Calculated properties

NbPt2Co (P4/mmm) by PET-OMat-S (machine-learned potential) -> elastic constant C44 115.8 GPa, Poisson's ratio (Hill average) 0.305, longitudinal speed of sound in a polycrystal 5.011 km/s, transverse speed of sound in a polycrystal 2.656 km/s, elastic Debye temperature 360.3 K
ordered Hg0.75Zn0.25Se0.5Te0.5 (R3m), on the lattice of Cd3ZnSe2Te2 by DFT (PBEsol) -> elastic constant C44 13.60 GPa, Poisson's ratio (Hill average) 0.366, longitudinal speed of sound in a polycrystal 3.100 km/s, transverse speed of sound in a polycrystal 1.426 km/s, elastic Debye temperature 154.6 K
GaB4N3P2 (R3m) by PET-MAD-S 1.6 (machine-learned potential) -> elastic constant C44 144.1 GPa, Poisson's ratio (Hill average) 0.252, Vickers hardness (empirical estimate) 19.59 GPa, longitudinal speed of sound in a polycrystal 10.05 km/s, transverse speed of sound in a polycrystal 5.787 km/s, elastic Debye temperature 909.9 K
sodium ruthenium sulfide (NaRuS2) (P-3m1) by HSE06 hybrid DFT -> elastic constant C44 29.45 GPa, Poisson's ratio (Hill average) 0.336, longitudinal speed of sound in a polycrystal 5.000 km/s, transverse speed of sound in a polycrystal 2.483 km/s, elastic Debye temperature 318.6 K
intermetallic V3Fe2 (P4/mmm) by PET-OMat-S (machine-learned potential) -> elastic constant C44 70.21 GPa, Poisson's ratio (Hill average) 0.352, longitudinal speed of sound in a polycrystal 6.223 km/s, transverse speed of sound in a polycrystal 2.974 km/s, elastic Debye temperature 432.9 K
TiMoCN (R3m) by PET-OMAD-S (machine-learned potential) -> elastic constant C44 194.0 GPa, Poisson's ratio (Hill average) 0.262, longitudinal speed of sound in a polycrystal 8.341 km/s, transverse speed of sound in a polycrystal 4.736 km/s, elastic Debye temperature 732.8 K
Zr3Pt4Sb2As2 (I-42m) by MACE-MPA-0 (machine-learned potential) -> elastic constant C44 38.47 GPa, Poisson's ratio (Hill average) 0.363, longitudinal speed of sound in a polycrystal 4.017 km/s, transverse speed of sound in a polycrystal 1.863 km/s, elastic Debye temperature 222.2 K
intermetallic NbRuCu (I4mm) by MACE-MPA-0 (machine-learned potential) -> elastic constant C44 82.93 GPa, Poisson's ratio (Hill average) 0.333
Pd2PTe3 (P-3m1), on the lattice of Pd2AsTe3 by MACE-MPA-0 (machine-learned potential) -> elastic constant C44 12.37 GPa, Poisson's ratio (Hill average) 0.325, longitudinal speed of sound in a polycrystal 2.752 km/s, transverse speed of sound in a polycrystal 1.402 km/s, elastic Debye temperature 161.8 K
strontium rhodium cadmium nitride (Sr2RhCdN) (P4/mmm) by MACE-MPA-0 (machine-learned potential) -> elastic constant C44 25.48 GPa, Poisson's ratio (Hill average) 0.286, longitudinal speed of sound in a polycrystal 3.831 km/s, transverse speed of sound in a polycrystal 2.096 km/s, elastic Debye temperature 241.8 K
lithium tin fluoride (Li2SnF6) (P-31m), on the lattice of Li2PbF6 by SevenNet-0 (machine-learned potential) -> elastic constant C44 26.85 GPa, Poisson's ratio (Hill average) 0.241, longitudinal speed of sound in a polycrystal 4.450 km/s, transverse speed of sound in a polycrystal 2.600 km/s, elastic Debye temperature 374.4 K
ordered BeCd0.5Hg0.5Se2 (I-42m) by PET-OMAD-S (machine-learned potential) -> elastic constant C44 34.98 GPa, Poisson's ratio (Hill average) 0.314, longitudinal speed of sound in a polycrystal 3.995 km/s, transverse speed of sound in a polycrystal 2.082 km/s, elastic Debye temperature 247.4 K
nickel fluoride (NiF3) (Pm-3m) by SOGGA -> elastic constant C44 31.11 GPa, Poisson's ratio (Hill average) 0.284, longitudinal speed of sound in a polycrystal 6.925 km/s, transverse speed of sound in a polycrystal 3.801 km/s, elastic Debye temperature 543.0 K
intermetallic InAl2 (I4/mmm) by MACE-MPA-0 (machine-learned potential) -> elastic constant C44 8.59 GPa, Poisson's ratio (Hill average) 0.408, longitudinal speed of sound in a polycrystal 3.599 km/s, transverse speed of sound in a polycrystal 1.418 km/s, elastic Debye temperature 176.6 K
rubidium potassium zinc selenide (RbKZnSe) (F-43m) by r2SCAN meta-GGA -> elastic constant C44 12.44 GPa, Poisson's ratio (Hill average) 0.269, longitudinal speed of sound in a polycrystal 3.004 km/s, transverse speed of sound in a polycrystal 1.690 km/s, elastic Debye temperature 175.4 K
Sc3Rh2Ag3 (P-62m), on the lattice of Sc3Co2Ag3 by SevenNet-l3i5 (machine-learned potential) -> elastic constant C44 25.51 GPa, Poisson's ratio (Hill average) 0.393, longitudinal speed of sound in a polycrystal 4.694 km/s, transverse speed of sound in a polycrystal 1.968 km/s, elastic Debye temperature 254.8 K
Ti2MnFePt2Al2 (P-4m2) by MACE-MPA-0 (machine-learned potential) -> elastic constant C44 105.1 GPa, Poisson's ratio (Hill average) 0.339, longitudinal speed of sound in a polycrystal 5.048 km/s, transverse speed of sound in a polycrystal 2.489 km/s, elastic Debye temperature 346.6 K
Ta2PtSiGe (I4/m) by PET-OMat-S (machine-learned potential) -> elastic constant C44 108.0 GPa, Poisson's ratio (Hill average) 0.343, longitudinal speed of sound in a polycrystal 4.502 km/s, transverse speed of sound in a polycrystal 2.199 km/s, elastic Debye temperature 292.8 K
calcium zinc silicide (Ca2ZnSi) (Fm-3m) by DFT (PBEsol) -> elastic constant C44 43.75 GPa, Poisson's ratio (Hill average) 0.201, longitudinal speed of sound in a polycrystal 5.333 km/s, transverse speed of sound in a polycrystal 3.261 km/s, elastic Debye temperature 378.6 K
intermetallic Sc2TiPd (P4/mmm) by MACE-MPA-0 (machine-learned potential) -> elastic constant C44 35.58 GPa, Poisson's ratio (Hill average) 0.378, longitudinal speed of sound in a polycrystal 4.505 km/s, transverse speed of sound in a polycrystal 1.995 km/s, elastic Debye temperature 251.0 K
iron sulfide (Fe3S4) (R-3m), on the lattice of Bi3S4 by rVV10 -> elastic constant C44 2.16 GPa, largest spin moment on one atom 2.670 μB [measured: unstrained Fe3S4 (Fd-3m): ordered moment 3 μB (for Fe, 10 K, neutron powder diffraction)]
MnFe3Co3Pt (P4mm) by PET-OMat-S (machine-learned potential) (remark: not the ground state) -> elastic constant C44 67.35 GPa, Poisson's ratio (Hill average) 0.357
calcium bismuth tin oxide (CaBi2SnO6) (R3) by SevenNet-l3i5 (machine-learned potential) -> elastic constant C44 33.29 GPa, Poisson's ratio (Hill average) 0.335, longitudinal speed of sound in a polycrystal 4.023 km/s, transverse speed of sound in a polycrystal 2.006 km/s, elastic Debye temperature 269.9 K
Cd3ZnTe4 (R3m) by Stillinger-Weber (force field) -> elastic constant C44 17.04 GPa, Poisson's ratio (Hill average) 0.309, longitudinal speed of sound in a polycrystal 3.520 km/s, transverse speed of sound in a polycrystal 1.850 km/s, elastic Debye temperature 193.2 K